DFT results

| Crystal | Space group | observed | Theory | Theoretical band gap [eV] |
|---|---|---|---|---|
| AuCl | P42/ncm | - | HSE06 | 2.82 |
| monoclinic NaCs2BP2 | C2/m | - | DD-r2SCANH with spin-orbit coupling | 3.16 |
| monoclinic Al2VO8P | C2 | - | evGW0 | 8.05 |
| hexagonal GaMg2CaN3 | P6_3/mmc | - | HSE06 | 1.14 |
| Rb2Pt | P63/mmc | - | HSE06 | 2.18 |
| Be2SiO4 | R-3 | band gap 8.5 eV (single crystal, 300 K, estimate from VUV reflection and luminescence excitation spectra) | HSE06 | 7.89 |
| rhombohedral GaAuTe | R3m | - | r2SCAN | 1.28 |
| rhombohedral CrAlO3 | R3c | - | r2SCAN | 2.83 |
| trigonal Tc2CdO7S | P3m1 | - | HSE06 | 3.29 |
| Cd3Ti4S8Cl6 | P-3 | - | HSE06 | 0.75 |
| tetragonal ThPbTe | P4/nmm | - | PBEsol | 0.00 |
| cubic AuLi2Sb | F-43m | - | HSE06 | 0.00 |
| tetragonal Y2SrSi3O10 | P4/mmm | - | HSE06 | 4.70 |
| orthorhombic GaOF | Pmn2_1 | - | HSE06 | 3.90 |
| NiAs-type BaO | P63/mmc | BaO (rocksalt, Fm-3m): band gap 4.0 eV | HSE06 | 3.81 |
| RbMnAs | P4/nmm | - | HSE06 | 1.71 |
| double perovskite TaAlCa2O6 | - | - | DD-r2SCANH with spin-orbit coupling | 6.91 |
| YAuCl6 | C2 | - | HSE06 | 2.28 |
| monoclinic NaInC2O6 | P2/c | - | HSE06 | 5.05 |
| scheelite-type ZrGeO4 | - | - | HSE06 | 5.81 |
| Cr2UO6 | P-31m | - | r2SCAN | 0.88 |
| Sr2FeO3 | Immm | - | HSE06 | 2.36 |
| rock-salt SnSe | Fm-3m | SnSe (B29, Pnma): band gap 0.88 eV | HSE06+D3 | 0.00 |
| orthorhombic HfBa3O5 | Pmm2 | - | HSE06 | 4.14 |
| WO2I2 | C2/c | - | HSE06 | 0.27 |
| TlPaO4 | I41/a | - | r2SCAN | 2.14 |
| cubic Rb2SBr6 | Fm-3m | - | G0W0 with spin-orbit coupling | 2.61 |
| rhombohedral ScNaSe2 | R-3m | - | G0W0 with spin-orbit coupling | 2.72 |
| tetragonal Pd2TlTe2 | I4/mmm | - | PBE | 0.00 |
| trigonal VLi5O2F4 | P-3m1 | - | HSE06 | 2.53 |
| tetragonal ScPbO2F | P4/mmm | - | HSE06 | 2.59 |
| AlPO4 | P-43n | AlPO4 (phase not stated): optical gap 8.1 eV | r2SCAN+rVV10 | 6.40 |